First-principles data

- Au1 Ti4 Zn1 in P4/mmm, no. 123, Nb_Ti defect (next to 8 Ti and 4 Zn), substituted fraction x = 1/16: WC (remark: doubtful: it includes the strain energy of another functional's geometry) substitutional energy 0.42 eV
- Cd4SnSe5 in C2/m, neutral Se vacancy (site 3 of 3), 30-atom cell, from the pure elements: DFT (r2SCAN) formation energy 2.84 eV
- Bi1 Sb3 Se4 Te2 in Cm, no. 8, two-dimensional structure, 2-layer slab: HSE03 (remark: doubtful) ionization energy 5.64 eV
- Ag1 Ga2 Pt1 Sr1 in P4/nmm, no. 129, (100)-oriented surface, 4.4 Å thin film: hybrid DFT (HSE06) workfunction 3.22 eV
- WNi2 in P6/mmm, (10-10) surface, 10.5 Å film: hybrid DFT (HSE06) (remark: doubtful: it includes the strain energy of another functional's geometry) surface energy per unit area 2.76 J m⁻²
- B1 Br1 Cl4 Sc4 in C2/m, no. 12, Bᵢ⁰ defect, 30-atom host supercell: DFT (PBEsol) near-Fermi-level density of states (DOS, window half-width ≈ 0.4 eV) 0.362 states/eV per atom
- Ir5 V4 W1 in P4/mmm, no. 123: HISS calculated E_gap 0.00 eV
- Br3 In1 Sn1 in R3̄, no. 148, (112̄0)-oriented surface, 7.8 Å thin film: WC ionization energy 5.22 eV
- Pd1 Ta1 in P4/nmm, no. 129, Pb_Pd defect, substituted fraction x = 1/16: DFT (PBEsol) near-Fermi-level density of states (DOS, window half-width ≈ 0.4 eV) 0.686 states/eV per atom
- Hf1 S6 V1 Zr1 in R3, no. 146, two-dimensional structure, 2-layer slab: r²SCAN+rVV10 workfunction 6.30 eV
- Ir1 Mo1 in P4/mmm, no. 123: r²SCAN+SOC mean atomic volume 14.8 Å³/atom; vs experiment: Ir1 Mo1 (Pmma): volume = 14.64 Å³/atom (diffraction)
- Al1 Cu1 Rh1 Ti1 in F4̄3m, no. 216, Zn_Al defect, substituted fraction x = 1/8: OFR2 near-Fermi-level density of states (DOS, window half-width ≈ 0.4 eV) 0.692 states/eV per atom
- As5 P1 in Aem2, no. 39: r²SCAN+D3(BJ) calculated E_gap 0.00 eV
- B2 S5 Sr2 in P1, no. 1, Sb_S defect (site 5 of 5), substituted fraction x = 1/20: WC (remark: doubtful: it includes the strain energy of another functional's geometry) substitutional energy 3.83 eV
- layered perovskite distrontium ruthenate, (001)-oriented surface, 12.7 Å thin film: DFT (PBEsol) surface energy per unit area 0.74 J m⁻²
- Al6 Cu4 Ni1 Ru1 in P4mm, no. 99, V_Al⁰ defect (site 6 of 6), 48-atom host supercell: DFT (PBEsol) near-Fermi-level density of states (DOS, window half-width ≈ 0.4 eV) 0.307 states/eV per atom
- Au1 Ba1 Sc1 in P4/nmm, no. 129, (100)-oriented surface, 12.0 Å thin film: r²SCAN+SOC near-Fermi-level density of states (DOS, window half-width ≈ 0.2 eV) 1.235 states/eV per atom
- H2 Ra2 Te1, film, in (101) orientation,, ≈8-Å-thick layer with the outermost H substituted by F, indices in the ordered crystal's lattice basis: hybrid DFT (HSE06) electron affinity 0.83 eV
- VGaO2 in R-3m: hybrid DFT (HSE06) calculated E_gap 0.00 eV
- Al5 Co4 Cu1 in P4/mmm, no. 123, (101)-oriented surface, 11.1 Å thin film: HSE12s near-Fermi-level density of states (DOS, window half-width ≈ 0.2 eV) 0.211 states/eV per atom, spin polarization P close to the Fermi level -25.78 %, maximum spin magnetic moment on a single atom 2.053 μB
- I2 La2 Pb1 in R3̄m, no. 166, two-dimensional structure, 1-layer-thick film: DFT-LDA (remark: doubtful: the gap is so narrow that the bands may be crossed or inverted) calculated E_gap 0.14 eV
- As3 Ga5 Te3 in Pmm2, no. 25: DFT-LDA near-Fermi-level density of states (DOS, window half-width ≈ 0.4 eV) 0.085 states/eV per atom
- rutile tin dioxide, (101)-oriented surface, 8.0 Å thin film: DFT (r2SCAN) surface energy per unit area 1.75 J m⁻²
- CsKSiH6 in F-43m, (110) surface, 8.6 Å film: hybrid DFT (HSE06) surface energy per unit area 0.16 J m⁻²
- Al3 Ca2 Si4 in P2₁, no. 4: AM05 near-Fermi-level density of states (DOS, window half-width ≈ 0.4 eV) 0.370 states/eV per atom
- Au3 In5 Sb1 in Imm2, no. 44, (010)-oriented surface, 13.9 Å thin film: GAM (remark: doubtful) near-Fermi-level density of states (DOS, window half-width ≈ 0.2 eV) 0.456 states/eV per atom
- Pt3 Rh1 in R3̄m, no. 166, (112̄0)-oriented surface, 5.5 Å thin film: vdW-DF-cx (remark: doubtful: it includes the strain energy of another functional's geometry) surface energy per unit area 2.79 J m⁻²
- Br6 In1 Rh1 in C2, no. 5: PBEsol+DMFT largest long-lived d-shell local moment in the paramagnetic state 0.026 μB, largest equal-time local magnetic moment of any d shell 1.131 μB
- Al1 O4 W1 in C2/m, no. 12, (110)-oriented surface, 4.8 Å thin film: hybrid DFT (HSE06) average nearest-neighbor distance ⟨d_NN⟩ 1.823 Å, slab thickness between the outermost nuclei 3.780 Å, shortest interatomic distance 1.802 Å
- MgSc2Br6 in C2/m, neutral Sc interstitial, 27-atom cell: r²SCAN+D3(BJ) near-Fermi-level density of states (DOS, window half-width ≈ 0.4 eV) 0.440 states/eV per atom
- In4 Ir2 Y3 in P6̄, no. 174, Ir_Y⁰ defect, 27-atom host supercell: DFT (r2SCAN) average outward movement of the atoms coordinating the defect site -0.109 Å, greatest distance moved by any host atom 0.592 Å
- As6 B1 Ga3 In2 in Pm, no. 6: DFT (r2SCAN) enthalpy of formation -0.24 eV/atom